Computed values

GW (G0W0 from PBE) run on LiBO2 in I-42d finished: theoretical energy gap = 9.92 eV; vs experiment: LiBO2 (P21/c): optical gap 7.56 eV (vacuum-UV transmission cutoff)
LDA (VWN) run on wurtzite LiF, ε_biax = -2% in the (0001) plane finished: theoretical energy gap = 7.64 eV; vs experiment: unstrained LiF (Fm-3m): band gap 13.6 eV (direct, at zone centre)